Simulation summary

formula, symmetry, case, theory, remark, result, observed
Hf6MoCu, Pmmm, -, MACE-MPA-0 (machine-learned potential), -, V/N 20.0 Å³ per atom, -
CoPdB2, "P2_1/c, no. 14", "[010] axis strained by +2%, remaining dimensions unchanged", GGA-PBEsol, -, average nearest-neighbor distance 1.978 Å; shortest center-to-vertex distance in the B coordination polyhedron 1.728 Å; longest center-to-vertex distance in the B coordination polyhedron 1.827 Å, -
Ca6SnSiO2, "P4/mmm, no. 123", +2.4% equibiaxial strain in (110), r²SCAN, -, E(ε) − E(0) 10.01 meV/atom; ⟨σ_∥⟩ (tension positive) 3.034 GPa, -
Fe3Sn, "P6_3/mmc, no. 194", uniaxial [1-100] strain of -0.5%, HISS, "doubtful: the cells may be in different spin or electronic states, so their differences needn't come from the stated change", net magnetic moment μ 2.12 μB/atom, "Fe3Sn (P63/mmc): net moment = 1.7 μB/atom (at 2 K, by SQUID magnetometry, on a single crystal)"